We ran r²SCAN on orthorhombic calcium zinc germanide Ca2ZnGe [Amm2, No. 38] and found that its average volume per atom is 25.6 Å³/atom. When orthorhombic ZnCN2 [Fdd2, No. 43] is calculated with r²SCAN+rVV10, the decomposition energy (negative if stable) is 34 meV per atom. We ran r²SCANh on tetragonal lithium zinc chloride Li2ZnCl4 [I-4, No. 82] and found that its E_f is -1.79 eV per atom. When tetragonal K-Ga compound K2Ga3 [I4/mmm, No. 139] is calculated with HSE, the theoretical direct band gap is 0.88 eV. When orthorhombic silver tantalum iodide AgTaI6 [C222_1, No. 20] is calculated with r²SCAN+rVV10, the E_f is -0.42 eV per atom. We ran GGA-PBE on orthorhombic cerium silicide Ce2Si3 [Cmcm, No. 63] and found that its crystal density is 5.70 g/cc, its decomposition energy (negative if stable) is -3 meV per atom, its atomization energy per atom is 5.15 eV per atom and its DOS at EF is 1.65 per eV per atom. When monoclinic barium iridium gold germanide Ba2IrAuGe2 [P2_1, No. 4] is calculated with GGA-PBE, the average volume per atom is 27.4 Å³/atom. In experiments on FeF3 (R-3c), the saturation magnetisation is 0.004 T (300 K, weak net moment of antiferromagnet). In experiments on FeF3 (pyrochlore, Fd-3m), the ordered moment is 3.32 μB (for Fe, neutron diffraction). We ran r²SCAN+U on FeF3 [C2221] and found that its maximum on-site magnetic moment is 3.86 Bohr magnetons, its magnetization is 0.00 T and its ferromagnetic stabilization energy relative to the lowest competing magnetic order is -96 meV per magnetic atom. When wolframite-type GaTaO4 is calculated with HSEsol, the average volume per atom is 10.4 Å³/atom. When orthorhombic strontium actinium sulfide SrAc2S4 [Cmcm, No. 63] is calculated with HSE, the theoretical direct band gap is 2.75 eV. We ran r²SCAN on Zr5GeSb3 [P63/mcm] and found that its average volume per atom is 21.2 Å³/atom. When tetragonal La-Mn-Ga-Al compound LaMnGa2Al [I-4m2, No. 119] is calculated with r²SCAN, the maximum on-site magnetic moment is 3.85 Bohr magnetons, the magnetization is 0.45 T, the absolute value of the spin polarization at EF is 33 % and the ferromagnetic stabilization energy relative to the lowest competing magnetic order is 99.9 meV per magnetic atom. When orthorhombic TiCrBN [Cmcm, No. 63] is calculated with r²SCAN, the average volume per atom is 8.8 Å³/atom. When orthorhombic lithium yttrium rhodium boride LiYRh4B4 [F222, No. 22] is calculated with r²SCAN, the average volume per atom is 13.8 Å³/atom. When tetragonal potassium lanthanum iron oxide KLaFe2O6 [P4/mmm, No. 123] is calculated with r²SCAN, the average volume per atom is 11.3 Å³/atom. We ran DD-r²SCANH with spin-orbit coupling on orthorhombic YInSe2Br2 [Pmm2, No. 25] and found that its theoretical band gap is 2.16 eV. When orthorhombic rubidium tin arsenide Rb2SnAs2 [Ibam, No. 72] is calculated with r²SCAN, the total magnetic moment per atom is 0.00 μ_B/atom. Experiment gives PdCl2 (Pnnm) a volume of 23.33 Å³/atom (diffraction). When monoclinic palladium chloride PdCl2 [P2/m, No. 10] is calculated with HSE06+D3, the average volume per atom is 24.9 Å³/atom. When Tm2In [P63/mmc] (compare: mixture) is calculated with RPBE (remark: 4f moments left out), the largest atomic magnetic moment calculated with the RPBE functional is 0.00 Bohr magnetons. We ran HSE06+D3 on rhombohedral Na4NbS2F3 [R3m, No. 160] and found that its theoretical direct band gap is 2.25 eV, its crystal density is 3.64 g/cc and its decomposition energy (negative if stable) is 24 meV per atom. We ran r²SCAN+rVV10 on MoO(PO4) [P4/n] and found that its modulus of elasticity in shear is 56 GPa and its modulus of elasticity in tension is 131 GPa. When SrEuP2O6 [P3m1] is calculated with r²SCAN (remark: the magnetic order is undecided), the total magnetic moment per atom is 0.70 μ_B/atom. When hexagonal sodium lutetium oxide Na3LuO3 [P6_3/mmc, No. 194] is calculated with r²SCAN, the E_f is -2.17 eV per atom. We ran r²SCAN on monoclinic rubidium chromium selenide RbCr5Se8 [C2/m, No. 12] and found that its crystal density is 5.25 g/cc, its decomposition energy (negative if stable) is -19 meV per atom and its atomization energy per atom is 3.70 eV per atom. When rhombohedral lithium gold chloride Li2AuCl3 [R-3m, No. 166] is calculated with r²SCAN+D4, the E_f is -1.50 eV per atom. We ran r²SCAN on tetragonal neodymium technetium silicide NdTc2Si2 [I4/mmm, No. 139] (remark: 4f moments left out; the magnetic order is undecided) and found that its ferromagnetic stabilization energy relative to the lowest competing magnetic order is 4 meV per magnetic atom. As measured, Ca(ClO4)2 (Pbca) has a density of 2.65 g/cm³ (298 K). When tetragonal Ca(ClO4)2 [I-4, No. 82] is calculated with r²SCAN, the crystal density is 2.80 g/cc, the decomposition energy (negative if stable) is 130 meV per atom and the atomization energy per atom is 3.13 eV per atom. We ran r²SCAN on orthorhombic Yb-Mg-Ag compound YbMgAg [Pnma, No. 62] and found that its crystal density is 7.09 g/cc, its decomposition energy (negative if stable) is -44 meV per atom, its atomization energy per atom is 2.49 eV per atom and its DOS at EF is 0.79 per eV per atom. We ran r²SCAN+U on Mn2O3(OH) [C2/m] and found that its total magnetic moment per atom is 0.00 μ_B/atom. Experimentally, As2O3 (amorphous) has a density of 3738 kg/m³ (298 K). Experimentally, As2O3 (arsenolite, Fd-3m) has a cohesive energy of 4.1007 eV per atom (0 K). When orthorhombic As2O3 [Pnn2, No. 34] is calculated with GGA-PBE, the crystal density is 4.44 g/cc, the decomposition energy (negative if stable) is 171 meV per atom and the atomization energy per atom is 4.09 eV per atom. We ran r²SCAN on orthorhombic Sr-Pt-Zn compound SrPtZn2 [Cmcm, No. 63] and found that its total magnetic moment per atom is 0.00 μ_B/atom. We ran r²SCAN+rVV10 on Tl2Bi3O4Br3 [P4/mmm] and found that its incompressibility is 51 GPa.